DFT results

We ran HSE06, on the structure from r2SCAN+rVV10 on NaBeP (space group P4/nmm, #129) and found that its electronic permittivity in HSE06 is 6.60.
When KAg₂SbS₄ (space group I222, #23) is calculated with r2SCAN+rVV10, the volume is 25 Å³ per atom. When KAg2SbS4 (I-42m) is measured, the volume is 25.01 Å³/atom (diffraction).
When Cs₂Al₅F₁₇ (space group Cmmm, #65) is calculated with r2SCAN+rVV10, the density is 3.72 g/cm³ and the cohesive energy is 5.26 eV/atom.
When Tl₂PdSnS₄ (space group I4/mcm, #140) is calculated with r2SCAN+rVV10, the net magnetic moment is 0.0 μB per atom.
When NaLiCO3 (space group P-6) is calculated with HSE06, the volume is 11 Å³ per atom. Measurements on NaLiCO3 (P1) find a volume of 10.78 Å³/atom (295 K, diffraction).
We ran HSEsol on CsInSn2Te6 (space group P1) and found that its formation energy is -0.4 eV per atom.
When NaMn₂AcO₆ (space group Fm3̄m, #225) is calculated with r²SCAN, the net magnetic moment is 0.0 μB per atom.
When Li₅CrCl₈ (space group Cmmm, #65) is calculated with r²SCAN (remark: the magnetic order is undecided), the net magnetic moment is 0.2 μB per atom.
We ran r2SCAN+rVV10 on Na₂PtC₂ (space group P3̄m1, #164) and found that its net magnetic moment is 0.0 μB per atom.
We ran a learned potential, on a structure that the potential relaxed and DFT didn't on CaMgPd₃Be (space group R3̄m, #166) and found that its volume by a learned potential, on a structure that it relaxed and DFT didn't is 16.02 Å³ per atom, its formation energy by a learned potential, on a structure that it relaxed and DFT didn't is -0.583 eV per atom and its energy above rivals by a learned potential, on a structure that it relaxed and DFT didn't is 104 meV per atom.
We ran r2SCAN+rVV10 on Cs₂HgSnPo₄ (space group P4/nbm, #125) and found that its formation energy is -0.6 eV per atom.
When Mg8Mn2Ge5 (space group I4/m) is calculated with r2SCAN+rVV10, the net magnetic moment is 0.0 μB per atom.
We ran r²SCAN on NbBe₂ (space group Fd3̄m, #227) and found that its volume is 12 Å³ per atom.
When Li₂NiPb (space group F4̄3m, #216) is calculated with r²SCAN, the volume is 15 Å³ per atom.
When RbY₂SbS₅ (space group P2₁/c, #14) is calculated with r²SCAN, the net magnetic moment is 0.0 μB per atom.
When K₂Cr₂O₅ (space group C2/m, #12) is calculated with r2SCAN+U, the volume is 15 Å³ per atom.
When Ca₆PbBiO₂ (space group Fm3̄m, #225) is calculated with r²SCAN, the bulk modulus is 57 GPa.
We ran r²SCAN on FeCoP (space group P4₂/mmc, #131) and found that its net magnetic moment is 0.0 μB per atom.
When NaCoRuCl₆ (space group P312, #149) is calculated with r2SCAN+U+rVV10, the formation energy is -1.1 eV per atom.
When K₃CrOF₅ (space group P1̄, #2) is calculated with r2SCAN+U, the volume is 16 Å³ per atom.
We ran r²SCAN on MgNbO₃ (space group P1̄, #2) and found that its density is 4.95 g/cm³ and its cohesive energy is 6.19 eV/atom.
We ran r2SCAN+U on NaFeOF2 (space group Pna21) and found that its largest atomic moment is 3.79 μB, its magnetisation is 0.00 T and its lead of parallel spins over the best other order is -256 meV per magnetic atom.
We ran r²SCAN on NaSn (space group R-3) and found that its formation energy is -0.2 eV per atom. As measured, NaSn (I41/acd) has a formation enthalpy of -45.9 kJ/mol, or -0.238 eV per atom (at 298 K).
We ran PBEsol on Ba₂Ni₂O₅ (space group I4₁/amd, #141) and found that its volume is 15 Å³ per atom.
When KNaSi₂O₅ (space group P2₁, #4) is calculated with r²SCAN, the density is 2.45 g/cm³ and the cohesive energy is 5.55 eV/atom.
When LiCaN (space group P4/nmm) is calculated with r²SCAN, the formation energy is -0.7 eV per atom. When LiCaN (Pnma) is measured, the formation enthalpy is -217 kJ/mol (powder, high-temperature oxide melt drop solution calorimetry).
When Y₂Rh₅B₂ (space group Pbam, #55) is calculated with r²SCAN, the density is 8.64 g/cm³, the energy above competing phases is 12 meV/atom, the cohesive energy is 6.12 eV/atom and the states at Fermi level is 0.32 per eV per atom.
We ran PBE0 on KBiF₄ (space group P2₁, #4) and found that its volume is 17 Å³ per atom.
We ran r2SCAN+rVV10 on Cs₈Co₂Se₆I₃ (space group Cm, #8) and found that its largest atomic moment is 2.41 μB and its lead of parallel spins over the best other order is -78 meV per magnetic atom.
We ran PBE on PtSnSb₂ (space group Immm, #71) and found that its computed band gap is 0.0 eV.
When KNaZnO₂ (space group C2/c, #15) is calculated with r²SCAN, the volume is 15 Å³ per atom. Measurements on KNaZnO2 (P21/c) find a volume of 15.13 Å³/atom (diffraction).
We ran r²SCAN on SrLaCrO₄ (space group I4mm, #107) and found that its density is 6.13 g/cm³, its energy above competing phases is -24 meV/atom and its cohesive energy is 6.09 eV/atom.